First-principles data

cubic perovskite barium tin oxide by PET-OMat-S (machine-learned potential) -> polycrystalline longitudinal sound velocity 6.032 km s⁻¹, transverse sound velocity v_t of the polycrystalline aggregate 3.566 km s⁻¹, elastic Debye temperature θ_D 480.1 K; vs lab value: longitudinal speed of sound 6.373 km/s (polycrystal, 95% dense, ultrasonic pulse-echo), transverse speed of sound 3.814 km/s (polycrystal, 95% dense, ultrasonic pulse-echo), Debye temperature 522 K (cubic, ceramic, from elastic constants, about 95% dense, ultrasonic pulse-echo)
trigonal SnSi2Ge3 in P3m1, -1% uniaxial strain along [0001] by GFN1-xTB (tight binding) -> wavenumber of the lowest-lying optical phonon at the Brillouin zone centre (negative if imaginary) 36.84 cm⁻¹
orthorhombic Sr2HfZrO6 in Pmm2, at 12 GPa by LDA -> theoretical direct band gap 3.722 eV
1T-titanium diselenide, +2% biaxial strain in the (0001) plane by LDA (remark: without LO-TO splitting) -> highest phonon wavenumber at q = 0 (without LO–TO splitting) 301 cm⁻¹
O1-NiO2 in P-3m1 by r2SCAN+rVV10 -> theoretical direct band gap 1.320 eV
monoclinic K2Hg3Ge2Se8 in C2 by PET-OMat-S (machine-learned potential) -> bulk modulus B_0 14 GPa
MgPbSSe in R3m, -2.4% biaxial strain in the (11-20) plane, other dimensions held by LDA -> effective mass of electrons 0.26 mₑ
trigonal Ga7YP8 in P3m1 by PBE -> formation enthalpy -0.49 eV per atom
trigonal In2AlPAs2 in P3m1 by PBEsol -> effective mass of electrons 0.04 mₑ
orthorhombic CrVO4 in Cmcm, -1.5% uniaxial strain along [001], other dimensions held by SCAN -> maximum local spin moment 2.760 Bohr magnetons; vs lab value: unstrained CrVO4 (CrVO4 type, Cmcm): ordered moment 2.1 μB (for Cr, neutron diffraction)
cubic Rb3Bi, -0.75% uniaxial strain along [111] by PET-OMat-S (machine-learned potential) -> volume 47.6 Å³ per atom
rock salt niobium monocarbide in Fm-3m by r2SCAN -> density of electronic states g(E) within roughly 0.2 eV on either side of the Fermi level 0.354 states/eV per atom, average electron speed at the Fermi level 8.442 10⁵ m/s
ReSSe, sheet by PBE -> density of electronic states g(E) within roughly 0.2 eV on either side of the Fermi level 0.754 states/eV per atom, mean 2D Young's modulus 80.79 N/m
monoclinic Ti4Ge3C in Pm by PBE -> volume 17.1 Å³ per atom
tetragonal calcium bromide in P4_2/mnm, on the lattice of CaCl2 by r2SCAN -> average nearest-neighbor distance ⟨d_NN⟩ 2.716 Å, ⟨d⟩ from the Br site to its 3 NNs 2.748 Å
monoclinic Sc3AlO6 in Pm by PBE (remark: doubtful) -> hole conductivity effective mass (directional harmonic mean) 1.171 mₑ
monoclinic Ti7C2N5 in C2/m, C2/m order with 48% unlike pairs by GFN1-xTB (tight binding) -> energy relative to the C2/m ordering with 52% unlike pairs 1.954 meV/atom
hexagonal Zr5NiSb3 in P6_3/mcm by PBE -> maximum local spin moment 0.000 Bohr magnetons
monoclinic ScVMo2 in P2/m by LDA -> density of electronic states g(E) within roughly 0.2 eV on either side of the Fermi level 1.014 states/eV per atom, average electron speed at the Fermi level 3.790 10⁵ m/s
rhombohedral SnGe4STe4 in R3m, +2.4% biaxial strain in the (0001) plane by rev-vdW-DF2 -> cell parameter a 4.292 Å, c 52.07 Å, ρ 5.707 g cm⁻³, average nearest-neighbor distance ⟨d_NN⟩ 2.863 Å, shortest center-to-vertex distance in the Te coordination polyhedron 2.881 Å, largest Te–ligand distance in the first coordination shell 3.218 Å
niobium diselenide, 2D sheet by PBEsol -> work function φ 4.97 eV
Fe2CoPd in P4/mmm, on the lattice of Fe2CoNi by PBEsol -> magnetic moment 1.40 μB per atom
hexagonal stannous oxide in P6_3mc by rev-vdW-DF2 -> total-energy difference E − E_P4/nmm 422.9 meV/atom
orthorhombic Sc4Fe2InAl in Pmmm, +2.4% biaxial strain in the (010) plane, other dimensions held by PBE -> average nearest-neighbor distance ⟨d_NN⟩ 2.829 Å, shortest center-to-vertex distance in the Fe coordination polyhedron 2.731 Å, largest Fe–ligand distance in the first coordination shell 2.759 Å